B3N2As (P3m1), neutral vacant B site (site 3 of 6), vs. pure elements, 48 atoms/cell / DFT (r2SCAN) / formation energy -3.17 eV
Ta2MoCo (P4/mmm), (110) facet, 6.7-Å-thick slab / vdW-DF-C09 / density of states within about 0.2 eV of the Fermi level 0.984 states/eV per atom
anti-ThCr2Si2-type La2BiO2, Nb replacing Bi, 1 in every 5 substituted / DFT (r2SCAN) / mean distance from the doped site to its 20 nearest neighbours 3.878 Å / change in volume per atom 5.424 %
Mg3Y3PdGa2 (P31m), neutral Ga antisite on the Mg site, simulation box of 27 atoms / LAK / density of states within about 0.4 eV of the Fermi level 0.566 states/eV per atom
SrNiH6 (R-3m), (11-20) facet, 4.7-Å-thick slab / hybrid DFT (HSE06) / calculated smallest direct gap 4.473 eV
TiVWFeCo8 (Cm) / DFT (r2SCAN) (remark: doubtful: it includes the strain energy of another functional's geometry) / formation energy 0.05 eV/atom
Cd3Zn2S3Te2 (Cm), Hg substituting for Cd (site 3 of 3), 1 in 9 / DFT (r2SCAN) / lattice constant a 7.298 Å / lattice constant b 4.213 Å / lattice constant c 17.50 Å / mean distance from the doped site to its 4 nearest neighbours 2.655 Å / change in volume per atom 0.149 %
Pt13Ag3 (P-6m2), neutral vacant Ag site (site 1 of 2), 48-atom simulation cell, Pt-rich chemical potentials / mBEEF (remark: doubtful: it includes the strain energy of another functional's geometry) / formation energy 1.41 eV
cristobalite-type GeO2 (P41212), (100) facet, 12.5-Å-thick slab / sX-LDA / electron affinity 4.76 eV
SnGe4Si9 (R3m), neutral vacant Ge site (next to 1 Si and 3 Sn), simulation box of 42 atoms / DFT-PBEsol / density of states within about 0.4 eV of the Fermi level 0.137 states/eV per atom
Pt2BiTe3 (P-3m1), Sn replacing Bi, 1 in every 6 substituted / r²SCAN+D3(BJ)+SOC (remark: doubtful: it includes the strain energy of another functional's geometry) / substitution energy -0.19 eV
Ni2AuSn2 (P3m1) / HSE12+SOC / density of states within about 0.2 eV of the Fermi level 0.263 states/eV per atom
FePt3Ni2 (Cmmm), neutral Ni antisite on the Pt site (next to 2 Fe, 6 Ni and 4 Pt), vs. pure elements, 36 atoms/cell / PET-OMat-S (machine-learned potential) / formation energy 0.29 eV
MoSSe (Pmma) / DFT (LDA) / calculated widest gap near the Fermi level 0.725 eV / calculated gap between filled and empty levels 0.725 eV [observed: MoSSe (P3m1): band gap = 1.96 eV (film, 1 layer, 13 K, scanning tunnelling spectroscopy)]
monoclinic AlNbO4 (C2/m), Fe substituting for Al, 25% Fe / DFT (r2SCAN) / net spin moment of the cell 5 μB / largest spin moment on one atom 3.998 μB
TaCo (P63/mmc), neutral Co-on-Ta antisite (16-fold site), 36-atom cell / optPBE-vdW / density of states within about 0.4 eV of the Fermi level 1.158 states/eV per atom